First-principles data

PtTaGe (P2$_1$/m)
functional: HSE06
remark: without LO-TO splitting
maximum zone-center phonon frequency (no LO-TO splitting): 253 cm⁻¹

ZrCoMnSi$_2$ (I$\bar{4}$m2)
functional: PBEsol
remark: without LO-TO splitting
maximum zone-center phonon frequency (no LO-TO splitting): 445 cm⁻¹

MoRh8 (I4/mmm)
functional: GFN1-xTB (tight binding)
remark: without LO-TO splitting
maximum zone-center phonon frequency (no LO-TO splitting): 194 cm⁻¹

CoTaS$_5$ (Cmcm)
functional: rVV10
remark: without LO-TO splitting
maximum zone-center phonon frequency (no LO-TO splitting): 353 cm⁻¹

CrV$_2$Si$_6$ (C222)
functional: PET-OMat-S (machine-learned potential)
remark: without LO-TO splitting
maximum zone-center phonon frequency (no LO-TO splitting): 445 cm⁻¹

Cd$_2$PtY$_3$ (P$\bar{3}$m1)
functional: SevenNet-0 (machine-learned potential)
remark: without LO-TO splitting
maximum zone-center phonon frequency (no LO-TO splitting): 137 cm⁻¹

MgNb3Ir2NiIn2 (Amm2)
functional: SevenNet-0 (machine-learned potential)
remark: without LO-TO splitting
maximum zone-center phonon frequency (no LO-TO splitting): 300 cm⁻¹

MoNa$_2$F$_6$ (P$\bar{3}$1m)
functional: PET-OMat-S (machine-learned potential)
remark: without LO-TO splitting
maximum zone-center phonon frequency (no LO-TO splitting): 559 cm⁻¹

rhombohedral MnLa$_2$CoO$_6$
functional: MACE-MPA-0 (machine-learned potential)
remark: without LO-TO splitting
maximum zone-center phonon frequency (no LO-TO splitting): 529 cm⁻¹
lab value: MnLa2CoO6 (P21/c): highest zone-centre phonon = 646 cm⁻¹ (polycrystal, 300 K, Raman)

In$_2$Ni$_2$Sr (C2/m)
functional: HSE06
remark: without LO-TO splitting
maximum zone-center phonon frequency (no LO-TO splitting): 213 cm⁻¹

Rh4Cu2In2BC (I4/mmm)
functional: PBEsol
remark: without LO-TO splitting
maximum zone-center phonon frequency (no LO-TO splitting): 725 cm⁻¹

C2H4O2SSe (Pc), at 6 GPa
functional: PET-OMat-S+D3(BJ) (machine-learned potential)
remark: without LO-TO splitting
maximum zone-center phonon frequency (no LO-TO splitting): 3177 cm⁻¹

RhPd$_2$Cr (P4/mmm)
functional: PET-OMat-S (machine-learned potential)
remark: without LO-TO splitting
maximum zone-center phonon frequency (no LO-TO splitting): 224 cm⁻¹

Co$_8$Nb (I4/mmm)
functional: SevenNet-0 (machine-learned potential)
remark: without LO-TO splitting
maximum zone-center phonon frequency (no LO-TO splitting): 232 cm⁻¹

TlKO (C2/m)
functional: PBEsol
remark: without LO-TO splitting
maximum zone-center phonon frequency (no LO-TO splitting): 355 cm⁻¹

Al$_5$Ga$_3$N$_7$Sb (P3m1)
functional: PET-MAD-S 1.6 (machine-learned potential)
remark: without LO-TO splitting
maximum zone-center phonon frequency (no LO-TO splitting): 823 cm⁻¹

NiCo$_2$Ge (P4/mmm)
functional: HSE06
remark: doubtful; without LO-TO splitting
maximum zone-center phonon frequency (no LO-TO splitting): 268 cm⁻¹

Zn$_3$Hg$_3$CdSe$_7$ (R3m)
functional: Stillinger-Weber (force field)
remark: without LO-TO splitting
maximum zone-center phonon frequency (no LO-TO splitting): 319 cm⁻¹

NiIr$_6$Ru (P4/mmm)
functional: SevenNet-0 (machine-learned potential)
remark: without LO-TO splitting
maximum zone-center phonon frequency (no LO-TO splitting): 186 cm⁻¹

Ba2TlVO6 (R-3)
functional: PBEsol
remark: without LO-TO splitting
maximum zone-center phonon frequency (no LO-TO splitting): 734 cm⁻¹

CsSnSb (P63mc)
functional: optPBE-vdW
remark: without LO-TO splitting
maximum zone-center phonon frequency (no LO-TO splitting): 160 cm⁻¹

AuTi$_3$ (Pm$\bar{3}$m), on the lattice of Ti3Cu
functional: BLYP
remark: without LO-TO splitting
maximum zone-center phonon frequency (no LO-TO splitting): 265 cm⁻¹

In$_2$CuPt$_2$MnTi$_2$ (P$\bar{4}$m2)
functional: r2SCAN
remark: doubtful; without LO-TO splitting
maximum zone-center phonon frequency (no LO-TO splitting): 219 cm⁻¹

InCuAg$_2$ (P4/mmm)
functional: PBEsol
remark: without LO-TO splitting
maximum zone-center phonon frequency (no LO-TO splitting): 176 cm⁻¹

InV$_2$ (Cmcm)
functional: PET-MAD-S 1.6 (machine-learned potential)
remark: without LO-TO splitting
maximum zone-center phonon frequency (no LO-TO splitting): 300 cm⁻¹

La2ScAlO6 (C2/m)
functional: SevenNet-0+D3(BJ) (machine-learned potential)
remark: without LO-TO splitting
maximum zone-center phonon frequency (no LO-TO splitting): 709 cm⁻¹

cubic NiO
functional: rigid-ion Morse (force field)
remark: not the ground state; without LO-TO splitting
maximum zone-center phonon frequency (no LO-TO splitting): 356 cm⁻¹
lab value: highest zone-centre phonon = 399 cm⁻¹ (at room temperature, by infrared reflectivity, on a single crystal)

LiAgMoO4 (I-4)
functional: PBEsol
remark: without LO-TO splitting
maximum zone-center phonon frequency (no LO-TO splitting): 864 cm⁻¹

Bi$_3$Cd$_4$Cs (P4/mmm)
functional: PET-OMat-S (machine-learned potential)
remark: without LO-TO splitting
maximum zone-center phonon frequency (no LO-TO splitting): 110 cm⁻¹

TiPt7 (I4/mmm)
functional: PET-OMat-S (machine-learned potential)
remark: without LO-TO splitting
maximum zone-center phonon frequency (no LO-TO splitting): 210 cm⁻¹

CdZn$_2$Te$_3$ (Cmc2$_1$)
functional: r2SCAN
remark: without LO-TO splitting
maximum zone-center phonon frequency (no LO-TO splitting): 178 cm⁻¹

PbGeSi$_4$N$_8$ (I$\bar{4}$)
functional: PBEsol
remark: without LO-TO splitting
maximum zone-center phonon frequency (no LO-TO splitting): 972 cm⁻¹